Calculated properties

r²SCAN+U run on orthorhombic O31Ti16 in Amm2 finished: mean atomic volume = 11 Å³/atom
r²SCAN run on monoclinic C6Na in P2/m finished: mean atomic volume = 11 Å³/atom
r²SCAN+rVV10 run on PtGeS in Pmn21 finished: mean atomic volume = 17 Å³/atom
r²SCAN+rVV10 run on orthorhombic Al2CdN4Si in Pmn2_1 finished: mean atomic volume = 11 Å³/atom
rev-vdW-DF2 run on orthorhombic Cl2Sr2Te5 in Cmcm finished: mean atomic volume = 31 Å³/atom
r²SCAN run on orthorhombic O4Sc3 in Cmcm finished: mean atomic volume = 11 Å³/atom
r²SCAN+rVV10 run on MgGe2Sb2Se2 in R-3m finished: mean atomic volume = 27 Å³/atom
PBE0 run on trigonal LaNbO6Zr in P312 finished: mean atomic volume = 14 Å³/atom
r²SCAN+U run on tetragonal Cs2Cu3O3Tl in I-4 finished: mean atomic volume = 23 Å³/atom
r²SCAN run on rhombohedral Cu3Mg2Zn in R-3m finished: mean atomic volume = 14 Å³/atom
HSE06+D3 run on rhombohedral In2MgSe4 in R-3m finished: mean atomic volume = 26 Å³/atom
r²SCAN run on monoclinic Ag5CrGa5Mn4Te15 in Cm finished: mean atomic volume = 31 Å³/atom
r²SCAN+U run on monoclinic FeO5PZn in Cc finished: mean atomic volume = 12 Å³/atom
r²SCAN+rVV10 run on monoclinic PoTe in P2 finished: mean atomic volume = 36 Å³/atom
r²SCAN run on MgZn2-type Tc2Zr finished: mean atomic volume = 17 Å³/atom; vs observed: volume = 17.01 Å³/atom (diffraction)
HSE06 run on SrGe2Br6 in Pa-3 finished: mean atomic volume = 44 Å³/atom
r²SCAN run on orthorhombic CaO6SrZr2 in Pmc2_1 finished: mean atomic volume = 13 Å³/atom
r²SCAN+rVV10 run on Ca2Sn2Te3Se in P4mm finished: mean atomic volume = 31 Å³/atom
r²SCAN run on cubic AuHRb2 in Fm-3m finished: mean atomic volume = 32 Å³/atom
r²SCAN run on BeGa2GeN4 in I-4 finished: mean atomic volume = 10 Å³/atom
rev-vdW-DF2 run on trigonal In2MoSe10Ta4 in P-3m1 finished: mean atomic volume = 23 Å³/atom
r²SCAN run on trigonal Al4C7Hf4K in P-3m1 finished: mean atomic volume = 13 Å³/atom
r²SCAN run on orthorhombic LiO4Ti2 in Imm2 finished: mean atomic volume = 10 Å³/atom; vs observed: LiO4Ti2 (Fd-3m): volume = 10.55 Å³/atom (diffraction)
r²SCAN run on orthorhombic SZr9 in Fddd finished: mean atomic volume = 22 Å³/atom
r²SCAN+rVV10 run on Ba2Sr4Er3Nb3O18 in C2/m finished: mean atomic volume = 14 Å³/atom
HSE06 run on rhombohedral Al4As4MnSe in R3m finished: mean atomic volume = 23 Å³/atom
r²SCAN run on HfTiO4 in P2/c finished: mean atomic volume = 11 Å³/atom
r²SCAN+rVV10 run on monoclinic Ca4F6O2 in C2/m finished: mean atomic volume = 13 Å³/atom
r²SCAN+U run on orthorhombic Ni7O8 in Cmmm finished: mean atomic volume = 10 Å³/atom
r²SCAN+U+rVV10 run on SrNiO3 in C2/c finished: mean atomic volume = 11 Å³/atom
r²SCAN run on LuScSb2 in R-3m finished: mean atomic volume = 27 Å³/atom
r²SCAN+rVV10 run on NaInGeSiAs4 in I-4 finished: mean atomic volume = 25 Å³/atom